DFT results

crystal; space group; functional; result; measured
Mn2O14RaSi4Sr2; C2; HSE06 hybrid DFT; "calculated lowest direct bandgap 3.55 eV; calculated SOC-corrected band gap 3.51 eV"; -
C3H5KN2O5; Pnnm; HSE06 hybrid DFT; "calculated lowest direct bandgap 4.88 eV; calculated SOC-corrected band gap 4.80 eV"; -
CaGeO3 perovskite; Pnma; HSE06 hybrid DFT; "calculated lowest direct bandgap 3.96 eV; calculated SOC-corrected band gap 3.89 eV"; -
AgF8H2Tc; P-1; HSE06 hybrid DFT; calculated lowest direct bandgap 1.77 eV; -
Tl2FeSnCl6; P-1; HSE06 hybrid DFT; "calculated lowest direct bandgap 3.50 eV; calculated SOC-corrected band gap 3.38 eV"; -
Br5ClRb2Sn; I4mm; r2SCAN+rVV10; "calculated lowest direct bandgap 1.66 eV; calculated SOC-corrected band gap 1.59 eV"; -
BaFeCr2O8; C2/m; HSE06 hybrid DFT; calculated lowest direct bandgap 1.14 eV; -
AuO6V2; C2/c; r2SCAN+U; "calculated lowest direct bandgap 0.37 eV; calculated SOC-corrected band gap 0.32 eV"; -
K3O8P2V; P-3m1; HSE06 hybrid DFT; calculated lowest direct bandgap 3.27 eV; -
Be2F8HgSr; C2/m; HSE06 hybrid DFT; "calculated lowest direct bandgap 5.87 eV; calculated SOC-corrected band gap 5.48 eV; calculated spin-orbit-corrected direct band-gap energy 5.72 eV"; -
Cd2MgSe3; Imm2; GW (G0W0 from r2SCAN); "calculated lowest direct bandgap 2.59 eV; quasiparticle residue at the top of the valence band 0.77; Z factor at the conduction band edge 0.81; calculated SOC-corrected band gap 2.49 eV; calculated spin-orbit-corrected direct band-gap energy 2.49 eV"; -
Ba2RhF8; C2/m; HSE06 hybrid DFT; calculated lowest direct bandgap 2.36 eV; -
AuCuF6; R-3; HSE06 hybrid DFT; "calculated lowest direct bandgap 1.45 eV; calculated SOC-corrected band gap 1.21 eV"; -
C24H26Cr; P-1; r2SCAN+rVV10; calculated lowest direct bandgap 1.03 eV; -
GeO5PuSr; C2/c; HSE06 hybrid DFT; calculated lowest direct bandgap 3.16 eV; -
CaO4V2; P1; HSE06 hybrid DFT; calculated lowest direct bandgap 2.17 eV; CaO4V2 (calcium ferrite type, Pnma): optical gap 0.07 eV (polycrystal, onset of interband conductivity, optical conductivity)
C16H12Cl2N2S3; C2/c; HSE06 hybrid DFT; "calculated lowest direct bandgap 3.81 eV; calculated SOC-corrected band gap 3.76 eV"; -
AgCl8Rb3Tl3; C2/m; HSE06 hybrid DFT; "calculated lowest direct bandgap 0.98 eV; calculated SOC-corrected band gap 0.96 eV"; -
MgS4Sc2 thiospinel; -; HSE06 hybrid DFT; "calculated lowest direct bandgap 2.63 eV; calculated SOC-corrected band gap 2.60 eV"; band gap 3.0 eV (powder, 300 K, optical)
Cl4Na2O2Pu; C2/m; HSE06 hybrid DFT; calculated lowest direct bandgap 2.94 eV; -
RbMg(CO3)2; C2/c; HSE06 hybrid DFT; calculated lowest direct bandgap 0.19 eV; -
Ac2InK3S6; C2/m; r2SCAN+rVV10; "calculated lowest direct bandgap 2.42 eV; calculated SOC-corrected band gap 2.34 eV"; -
ClI3In4; Cmmm; HSE06 hybrid DFT; "calculated lowest direct bandgap 1.31 eV; calculated SOC-corrected band gap 1.20 eV; calculated spin-orbit-corrected direct band-gap energy 1.24 eV"; -
La2Si3O9; C2/m; HSE06 hybrid DFT; "calculated lowest direct bandgap 6.39 eV; calculated SOC-corrected band gap 6.38 eV"; -